First-principles data

## BiS₃Sb, two-dimensional structure, biaxial in-plane strain ε = +6%
PBEsol+D3(BJ) results
remark: doubtful
electron affinity: 5.9 eV

## wurtzite aluminum antimonide (P6₃mc, #186), uniaxial [0001] strain of -1.5%
GW (G₀W₀@PBE) results
calculated band gap: 1.4 eV
lab value: unstrained AlSb (F-43m): band gap 1.6 eV

## MoO₆W (P4mm, #99)
PBE results
energy of formation: -2.0 eV per atom

## GaIn₃P₄ (Cm, #8), -0.5% (100) biaxial strain
PET-MAD-S 1.6 (machine-learned potential) results
energy relative to the unstrained cell: 0.533 meV/atom
mean in-plane stress, positive in tension: -0.733 GPa